{"compound": "monoclinic Ga6Se5S", "space_group": "Cm, no. 8", "method": "r2SCAN+D3(BJ)", "hole effective mass (harmonic mean over directions) [mₑ]": 0.332, "highest phonon frequency at q = 0 for the cell used in the calculation [cm⁻¹]": 323.2, "GaS–GaSe mixing energy (R-3m endmembers as reference) [meV/atom]": 2.515}
{"compound": "monoclinic ZnCdSSe", "space_group": "Cm, no. 8", "system": "at p = 0.5 GPa", "method": "DFT-r2SCAN", "remark": "without LO-TO splitting", "maximum zone-center phonon frequency (no LO-TO splitting) [cm⁻¹]": 301}
{"compound": "hexagonal YHf2Al6", "space_group": "P6/mmm, no. 191", "method": "r2SCAN+SOC", "atomic volume [A^3/atom]": 18.4}
{"compound": "rhombohedral CdGa4P4Se", "space_group": "R3m, no. 160", "system": "ε_[0001] = -0.5%, uniaxial", "method": "DFT-HSE06", "calculated min. direct gap [eV]": 2.155}
{"compound": "MoSi2-type Ti2Pd", "system": "-1.5% (110) biaxial strain", "method": "DFT-PBEsol", "lowest optical-branch frequency at the BZ center (negative for an imaginary mode) [cm⁻¹]": 155.6}
{"compound": "rhombohedral CdPb2Zn2Se5", "space_group": "R3m, no. 160", "method": "SevenNet-l3i5 (machine-learned potential)", "remark": "without LO-TO splitting", "maximum zone-center phonon frequency (no LO-TO splitting) [cm⁻¹]": 188}
{"compound": "cubic TiFeCoSi", "space_group": "F-43m, no. 216", "method": "r2SCAN+SOC", "magnetization M [μ_B/atom]": 0.25, "expt.": "saturation moment per atom 0.3108 μB (magnetometry)"}
{"compound": "trigonal GaAl2P3", "space_group": "P3m1, no. 156", "method": "DFT-PBEsol", "calculated energy band gap [eV]": 1.43}
{"compound": "Sn2GeC9", "space_group": "P3m1", "method": "DFT-HSE06", "remark": "without LO-TO splitting", "maximum zone-center phonon frequency (no LO-TO splitting) [cm⁻¹]": 1215}
{"compound": "hexagonal Ti3Cu4Sn2", "space_group": "P-62m, no. 189", "method": "vdW-DF3-opt1", "atomic volume [A^3/atom]": 15.6}
{"compound": "ScCoMnGe2", "space_group": "F222", "method": "DFT-HSE06", "remark": "doubtful", "atomic volume [A^3/atom]": 16.4}
{"compound": "cubic NaCu2", "space_group": "Fd-3m, no. 227", "method": "DFT-HSE06", "compression modulus [GPa]": 54}
{"compound": "tetragonal ordered CdS0.2Se0.8", "space_group": "I-4, no. 82", "method": "DFT-r2SCAN", "atomic volume [A^3/atom]": 28.1}
{"compound": "monoclinic Cs2Au6Se3S", "space_group": "Cm, no. 8", "system": "with the lattice vectors of Fr2Au6Se3S", "method": "DFT-r2SCAN", "remark": "without LO-TO splitting", "maximum zone-center phonon frequency (no LO-TO splitting) [cm⁻¹]": 322}
{"compound": "rhombohedral InAlPAs", "space_group": "R3m, no. 160", "system": "biaxially strained by +3% in the (0001) plane, cell otherwise fixed", "method": "GLLB-SC", "calculated energy band gap [eV]": 1.74}
{"compound": "Ac2SeSBr2", "space_group": "P-4m2", "method": "PET-OMat-S (machine-learned potential)", "shear modulus (VRH average) [GPa]": 12.16, "VRH-averaged elastic modulus E [GPa]": 33.37, "C11 [GPa]": 59.24, "C12 [GPa]": 51.32, "C13 [GPa]": 23.21, "C33 [GPa]": 77.36}
{"compound": "tetragonal MgPt6Si", "space_group": "P4/mmm, no. 123", "method": "OFR2", "near-Fermi-level density of states (DOS, window half-width ≈ 0.2 eV) [states/eV per atom]": 0.622}
{"compound": "monoclinic Sr3Ca2ZnN3Cl3", "space_group": "Cm, no. 8", "method": "mBEEF", "electron effective mass [mₑ]": 0.38}
{"compound": "tetragonal Hf5Cd", "space_group": "P4/mmm, no. 123", "system": "ε_[100] = +2%, uniaxial", "method": "AM05", "atomic volume [A^3/atom]": 21.3}
{"compound": "C40 vanadium disilicide", "system": "+2% (11-20) biaxial strain", "method": "DFT (LDA)", "near-Fermi-level density of states (DOS, window half-width ≈ 0.2 eV) [states/eV per atom]": 0.614, "strain energy per atom [meV/atom]": 14.38, "average in-plane stress (tensile positive) [GPa]": 8.973}
{"compound": "AgAlTeSe", "space_group": "Pm", "method": "MS1", "atomic volume [A^3/atom]": 27.9}
{"compound": "tetragonal MgInBr2Cl", "space_group": "P4/mmm, no. 123", "method": "DFT-r2SCAN", "highest phonon frequency at q = 0 for the cell used in the calculation [cm⁻¹]": 320.1}
{"compound": "tetragonal V2Pt3Zn", "space_group": "P4/mmm, no. 123", "system": "ε_[001] = +1.5%, uniaxial", "method": "DFT-r2SCAN", "lattice parameter a [Å]": 2.717, "unit cell dimension c [Å]": 11.51, "mass density [g/cm³]": 14.71, "mean NN distance [Å]": 2.687, "minimum distance from Pt to its nearest neighbors [Å]": 2.672, "distance from platinum to the furthest atom in its first coordination sphere [Å]": 2.738}
{"compound": "orthorhombic AgBTeSe", "space_group": "I212121, no. 24", "method": "SevenNet-l3i5 (machine-learned potential)", "remark": "doubtful: the cell and its end members may not have kept one structure", "AgBSe2–AgBTe2 mixing energy (I-42d endmembers as reference) [meV/atom]": 4.267}